DFT results

Formula; Space group; System; Theory; Remark; Cell volume per atom [Å³/atom]; expt.
NbReS2Te2; Pmn21; -; rev-vdW-DF2; -; 22; -
alpha-cristobalite SiO2; P41212; -; BKS (force field); -; 13; volume 14.36 Å³/atom (301 K, diffraction)
rutile TiO2; P42/mnm; 10 GPa; GFN1-xTB (tight binding); -; 9; TiO2 (P42/mnm) at ambient pressure: volume 10.41 Å³/atom (diffraction)
gray Se; -; -; PBE; doubtful; 30; volume 26.10 Å³/atom (diffraction)
ordered In0.75Ga0.25Se0.75S0.25; P3m1; (0001) biaxial strain, ε = -1%; PBE+D3(BJ); -; 27; -
3C-Ag; -; -; PBEsol; -; 17; volume 17.06 Å³/atom (diffraction)
hP12-WB2; P63/mmc; -; SevenNet-0 (machine-learned potential); -; 9; volume 8.91 Å³/atom (diffraction)
hexagonal CuSe; -; uniaxial [0001] strain of +1.6%; PET-OMat-S (machine-learned potential); -; 21; unstrained CuSe (P63/mmc): volume 19.31 Å³/atom (diffraction)
TiVC2; Imma; -; SevenNet-l3i5 (machine-learned potential); -; 10; -
PtSbTe3; R-3m; -; rev-vdW-DF2; -; 27; -
Ga3PAsSb; Imm2; -; WC; -; 24; -
Fe7Pt8Co; Cmmm; -; PBEsol; -; 13; -
LuScO2I2; P4mm; -; PBE+D3(BJ); -; 21; -
2H-Si; -; -; PBE; -; 20; Si (Fd-3m): volume 20.02 Å³/atom (300 K, diffraction)
MgCdHgSe3; P3m1; -; revPBE; -; 30; -
Sc3BSn; Pm-3m; uniaxial [111] strain of +2%; r2SCAN; -; 20; unstrained Sc3BSn (Pm-3m): volume 19.10 Å³/atom (diffraction)
t-ZrO2; -; -; PET-MAD-S 1.6 (machine-learned potential); -; 11; volume 11.13 Å³/atom (diffraction)
ordered Ge1.5Si1.5N4; C2; uniaxial [001] strain of +2.4%; MACE-MPA-0 (machine-learned potential); -; 11; -
BaCaTi2O6; Pmm2; +1.5% uniaxial strain along [010]; MACE-MPA-0 (machine-learned potential); -; 13; -
GaAlNP; R3m; 2.5 GPa; PET-OMat-S (machine-learned potential); -; 15; -
Sr2BiNbO6; Pmm2; -; PBEsol; -; 17; -
TiWCP; R3m; -; PBEsol; -; 12; -
SnO; Cmc21; 2 GPa; rev-vdW-DF2; -; 17; SnO (Cmc21) at ambient pressure: volume 19.88 Å³/atom (diffraction)
ordered Zr0.5Ti0.5Si; Pmn21; uniaxial [010] strain of -1.5%; r2SCAN; -; 16; -